Computed values

| Formula | Space group | Functional | Volume [Å³/atom] | measured |
|---|---|---|---|---|
| potassium tantalate | No. 221 | DFT-PBE | 13.0 | volume 12.69 Å³/atom (298 K, diffraction) |
| Al5Co2 | No. 194 | RPBE | 14.1 | volume 13.67 Å³/atom (diffraction) |
| K2CuNbS4 | Fddd | vdW-DF3-opt2 | 25.3 | volume 26.50 Å³/atom (diffraction) |
| iridium trisilicide | No. 186 | PBE+D3 | 15.2 | volume 13.57 Å³/atom (diffraction) |
| bcc iron | - | vdW-DF3-opt2 | 11.1 | volume 11.64 Å³/atom (10 K, diffraction) |
| lithium azide | No. 12 | BEEF-vdW | 11.6 | - |
| fangite (Tl3AsS4) | - | r2SCAN+D4 | 28.0 | volume 27.39 Å³/atom (diffraction) |
| ferberite (iron tungstate) | - | LAK | 11.4 | volume 11.31 Å³/atom (diffraction) |
| B2 ScAg | Pm-3m | MS2 | 19.7 | volume 19.86 Å³/atom (diffraction) |
| ThCr2Si2-type Pd2BaAs2 | - | r2SCAN0 | 20.8 | - |
| cerussite (lead carbonate) | - | DFT-r2SCAN | 13.5 | volume 13.50 Å³/atom (diffraction) |
| γ-cesium lead iodide | No. 62 | vdW-DF-cx | 46.3 | volume 47.46 Å³/atom (295 K, diffraction) |
| AuHf2 | No. 139 | HSEsol | 20.0 | volume 20.19 Å³/atom (diffraction) |
| Y2Mo4O15 | P21/c | HSEsol | 15.6 | volume 15.79 Å³/atom (293 K, diffraction) |
| CeB4 | P4/mbm | RPBE | 10.7 | volume 10.62 Å³/atom (diffraction) |
| Co3CeB2 | No. 191 | vdW-DF3-opt2 | 10.9 | volume 11.23 Å³/atom (diffraction) |
| PtPb | P63/mmc | revPBE | 23.6 | volume 21.49 Å³/atom (diffraction) |
| defect pyrochlore silver antimonate | - | DFT-PBEsol | 13.6 | volume 13.44 Å³/atom (298 K, diffraction) |
| beta-MgMoO4 | C2/m | DFT-PBE | 13.9 | volume 13.23 Å³/atom (293 K, diffraction) |
| AlO(OH) | Pmn21 | B3LYP | 7.3 | volume 7.05 Å³/atom (diffraction) |
| V4KO10 | No. 63 | optB88-vdW | 13.3 | volume 13.26 Å³/atom (diffraction) |
| neodymium aluminate perovskite | No. 167 | HSE06+D3 | 10.3 | volume 10.69 Å³/atom (diffraction) |
| Ba3Er2P4S16 | Pbcn | optB86b-vdW | 24.3 | volume 24.56 Å³/atom (293 K, diffraction) |
| Rb2Zn3(SeO3)4 | P21/c | vdW-DF-cx | 17.3 | volume 17.32 Å³/atom (293 K, diffraction) |
| B2 ZnTm | - | BLYP | 22.7 | volume 21.70 Å³/atom (diffraction) |
| L12 scandium trialuminide | - | optB88-vdW | 17.3 | - |
| IrHo | No. 221 | DFT-PBEsol | 19.0 | volume 19.36 Å³/atom (diffraction) |
| YbNaP2S6 | No. 2 | rev-vdW-DF2 | 22.1 | - |
| triclinic CuWO4 | P-1 | DFT-PBEsol | 11.1 | volume 11.02 Å³/atom (diffraction) |
| cotunnite-type strontium hydride | No. 62 | DFT-HSE06 | 14.8 | volume 14.93 Å³/atom (293 K, diffraction) |
| pyrite-type ruthenium dioxide | - | LAK | 10.0 | RuO2 (P42/mnm): volume 10.45 Å³/atom (diffraction) |
| TaPt3 | P21/m | r2SCAN-L | 15.9 | volume 15.35 Å³/atom (diffraction) |